hybrid DFT (HSE06) run on CsSnI2Cl (Cm) finished: theoretical bandgap = 1.04 eV
hybrid DFT (HSE06) run on KNaCaSn (P-3m1) finished: theoretical bandgap = 0.18 eV
GW (G₀W₀@r2SCAN) run on InSBr (P21/c) finished: theoretical bandgap = 3.81 eV
DFT (r2SCAN) run on LaNb3WO12 (Pm) finished: theoretical bandgap = 2.28 eV
HSEsol run on Rb2PdI4Br2 (I4/mmm) finished: theoretical bandgap = 0.43 eV
PBE0 run on cubic double perovskite Cs2NaBiF6 finished: theoretical bandgap = 7.18 eV
hybrid DFT (HSE06) run on AgCuFe2Te4 (Pm) finished: theoretical bandgap = 0.90 eV
hybrid DFT (HSE06) run on LiAl(CN2)2 (C2/m) finished: theoretical bandgap = 4.67 eV
DFT (r2SCAN) run on Hf(AsO4)Cl (C2/m) finished: theoretical bandgap = 3.96 eV
hybrid DFT (HSE06) run on ScF3 (Pnma) finished: theoretical bandgap = 8.34 eV
r2SCANh run on Li2MgCdAs2 (P-4m2) finished: theoretical bandgap = 1.80 eV
an optimally tuned hybrid with spin-orbit coupling run on I-Cu2WS4 (I-42m) finished: theoretical bandgap = 2.77 eV; vs experiment: optical gap 2.1 eV (roughly, at an unstated temperature, by diffuse reflectance, on a powder)
hybrid DFT (HSE06) run on Cu4SiO4 (I-4m2) finished: theoretical bandgap = 2.43 eV
DFT (r2SCAN) run on Nb5Ir13Pd2 (I4/mmm) finished: theoretical bandgap = 0.00 eV
DFT (r2SCAN) run on MgCo7 (Fm-3m) finished: theoretical bandgap = 0.00 eV
DFT (r2SCAN) run on NiIn2S4 (P-3m1) finished: theoretical bandgap = 0.93 eV